First-principles data

When substitutional niobium on the zirconium site in MgCu2-type Zn2Zr (1 out of 8) is calculated with LDA, the density of states within about 0.4 eV of the Fermi level is 0.947 states/eV per atom. We ran PBEsol on TaNbC2 in Pmma and found that its density of states within about 0.4 eV of the Fermi level is 0.409 states/eV per atom. When substitutional nickel on the platinum site in Hg4Pt in Im-3m, cubic (1 out of 5) is calculated with r²SCAN, the density of states within about 0.4 eV of the Fermi level is 0.196 states/eV per atom. When a neutral boron interstitial in ZrTiN2 in P4/mmm, tetragonal (32-atom simulation cell) is calculated with PBE, the density of states within about 0.4 eV of the Fermi level is 0.370 states/eV per atom. When substitutional selenium on the chlorine site in a sheet of VOCl (dopant: Se, 12.5%) is calculated with LDA, the density of states within about 0.4 eV of the Fermi level is 0.744 states/eV per atom, the spin polarisation near the Fermi level is 86.28 %, the net spin moment of the cell is 14.96 μB and the largest spin moment on one atom is 1.851 μB. When substitutional aluminum on the germanium site in Cu2LaGe2 in I4/mmm, tetragonal (1 out of 10) is calculated with PBE, the density of states within about 0.4 eV of the Fermi level is 0.310 states/eV per atom. When Zr2TiNb3 in P-6m2 is calculated with LDA (VWN), the density of states within about 0.4 eV of the Fermi level is 1.374 states/eV per atom. We ran PBEsol on Nb3Ta2HfN6 in Pm, monoclinic and found that its density of states within about 0.4 eV of the Fermi level is 0.274 states/eV per atom. We ran PBE on substitutional germanium on the aluminum site in CuAl in P-6m2, hexagonal (1 out of 18) and found that its density of states within about 0.4 eV of the Fermi level is 0.258 states/eV per atom. When substitutional sulfur on the carbon site in Hf2CO in R-3m, rhombohedral (dopant: S, 25%) is calculated with PBE, the density of states within about 0.4 eV of the Fermi level is 0.330 states/eV per atom. When a neutral vacant molybdenum site (site 2 of 3) in ReMo3S8 in Pmm2, orthorhombic (24-atom simulation cell) is calculated with LDA, the density of states within about 0.4 eV of the Fermi level is 0.366 states/eV per atom. When Nb substituting for V in VMoB4 in Pmmm (1 in 4) is calculated with r²SCAN+SOC, the density of states within about 0.4 eV of the Fermi level is 0.429 states/eV per atom. Experimentally, Al8Fe4Th (I4/mmm) has an ordered moment of 1 μB (powder, for Fe, 1.5 K, neutron diffraction). We ran r²SCAN on Al8Fe4Th in C2/m, monoclinic and found that its density of states within about 0.4 eV of the Fermi level is 0.512 states/eV per atom, its spin polarisation near the Fermi level is -36.00 % and its largest spin moment on one atom is 2.013 μB. We ran r²SCAN+rVV10 on Sn2SbGaTe5 in P3m1, trigonal and found that its density of states within about 0.4 eV of the Fermi level is 0.372 states/eV per atom. We ran r²SCAN on substitutional tellurium on the antimony site (next to 4 In) in GaInSb2 in R3m, rhombohedral (dopant: Te, 25%) (remark: doubtful) and found that its density of states within about 0.4 eV of the Fermi level is 0.340 states/eV per atom. We ran PBEsol on substitutional lead on the titanium site (site 2 of 4) in Ti6CN5 in P2/m, monoclinic (1 out of 12) and found that its density of states within about 0.4 eV of the Fermi level is 0.412 states/eV per atom.